DFT results

| Formula | Space group | System | experimental value | Functional | Result |
|---|---|---|---|---|---|
| monoclinic Sn5O6 | P2_1/c | - | - | HSE | calculated minimum direct band gap 2.25 eV; calculated band-gap energy (incl. SOC) 2.12 eV |
| yavapaiite-type BaGe(PO4)2(001) surface | - | - | - | r²SCAN | specific surface energy 0.86 J/m² |
| monoclinic barium tetrafluoroborate (Ba(BF4)2) | C2/m | - | - | BSE on r²SCAN | X-ray linear dichroism (XLD) at the fluorine K edge 1.66 Mb; BSE core-exciton binding energy of the first F K-edge peak -1.2 eV |
| orthorhombic Sc3MgC4 | Immm | - | - | r²SCAN | modulus of rigidity (G) 115 GPa; Young's modulus (Y) 273 GPa |
| trigonal ScTi2N3 | P-3m1 | - | - | linear response in r²SCAN | electron-phonon coupling constant λ 0.58 |
| monoclinic strontium aluminate (SrAl2O4) | P2_1 | temperature: 300 | - | GGA-PBEsol | PBEsol phonon thermal conductivity in the c direction at 300 K from the Boltzmann transport equation 2.57 W/m·K |
| orthorhombic TiMo | Cmmm | - | - | GGA-PBEsol | cell volume per atom 15.4 A^3/atom |
| tetragonal ScZr2Sb | I-4 | - | - | r²SCAN | bulk modulus 93 GPa |
| orthorhombic TiVB3 | Cmcm | - | - | r²SCAN | net spin moment 0.00 Bohr magnetons per atom |
| orthorhombic Ga2AlN3 | Imm2 | temperature: 300 | - | Boltzmann equation in the hybrid HSE06 | average κ_L at 300 K (HSE06, BTE) 128.58 W/m·K; min. principal κ_L (300 K, BTE, HSE06) 115.27 W/m·K; lattice thermal conductivity anisotropy ratio κ_max/κ_min at 300 K (BTE, HSE06) 1.32; HSE06 mean relative line width of the phonon modes at 300 K from the Peierls-Boltzmann equation 0.30 %; wave-like tunneling fraction of κ_L at 300 K from the Boltzmann transport equation with HSE06 0.00 % |
| ZnGeAsP | I212121 | - | - | HSE | calculated minimum direct band gap 1.76 eV |
| orthorhombic In2SnO5 | Cmcm | - | - | r²SCANh | static relative permittivity 10.0 |
| orthorhombic LiNiMnO4 | Imma | - | - | r²SCAN+U | ρ_calc 4.57 g/cm^3; energy relative to the most stable decomposition products 10 meV atom⁻¹ |
| L10 PdAu | P4/mmm | (100) surface | - | r²SCAN | specific surface energy 1.45 J/m² |
| rhombohedral SrSn3Te4 | R-3m | temperature: 600, bands: hse06, carriers: holes, doping: 19 | - | AMSET without the carriers' screening of phonons (r²SCAN's bands fitted to HSE06's, with spin-orbit coupling) | AMSET-calculated hole mobility μ_h at 600 K 106 cm² V⁻¹ s⁻¹; μ_h (AMSET, 600 K, second-best axis) 149 cm² V⁻¹ s⁻¹; ratio of POP to total scattering rate for holes in the pristine crystal at T = 600 K 98 %; polar optical phonon scattering rate of holes in the pure crystal at 600 K 98.5 per ps; AMSET carrier mobility at a p-type doping level of 10¹⁹ cm⁻³ and T = 600 K 82 cm² V⁻¹ s⁻¹; AMSET electrical conductivity at 600 K for a hole concentration of 10¹⁹ cm⁻³ 131 S/cm |
| MgMn2Si2 | I4/mmm | - | - | Meep, on r²SCAN | polarization extinction ratio (PER) of the wire grid at 193 nm 20.3 dB; transmission of the wire grid at 193 nm 29 % |
| monoclinic barium hexaselenohypodiphosphate (Ba2P2Se6) | P2_1/c | (011) slab | - | r²SCAN+rVV10 | E_vac − E_VBM 5.46 eV |
| Fe2P-type Pd2Ge | - | - | density 10.69 g/cm³ (Fe2P type, X-ray density) | GGA-PBEsol | ρ_calc 10.75 g/cm^3; energy relative to the most stable decomposition products -67 meV atom⁻¹; N(E_F) 0.22 per eV per atom |
| rhombohedral KSc3Se4 | R-3m | - | - | r²SCAN | ρ_calc 4.40 g/cm^3; energy relative to the most stable decomposition products 16 meV atom⁻¹; cohesion energy 4.72 eV atom⁻¹; N(E_F) 0.47 per eV per atom |
| monoclinic Zn2Si2AsP3 | C2 | - | - | r²SCAN | E_f -0.37 eV atom⁻¹ |
| orthorhombic BaCaTi2O6 | Amm2 | - | - | r²SCAN, without spin-orbit coupling, averaged at 300 K, over all directions | mean hole effective mass m_h* 1.52 m₀ |
| rhombohedral Bi6IrO12(21-31) surface | R-3 | - | - | GGA-PBEsol | specific surface energy 0.46 J/m² |
| Mn4Fe3Al | R-3m | (10-11) surface | - | r²SCAN | specific surface energy 1.80 J/m² |
| Ta2Te3 | C2/m | - | volume 25.83 Å³/atom (diffraction) | rev-vdW-DF2 | cell volume per atom 26.2 A^3/atom |